Computed values

rhombohedral YLa5O9 [R3, rhombohedral] was studied in rSCAN, where its electron effective mass equals 1.19 electron masses.
As measured, GaTlTe2 (I4/mcm) has a volume of 30.48 Å³/atom (diffraction). tetragonal GaTlTe2 [I4/mcm, tetragonal] was studied in r2SCAN, where its volume equals 31.7 Å³ per atom.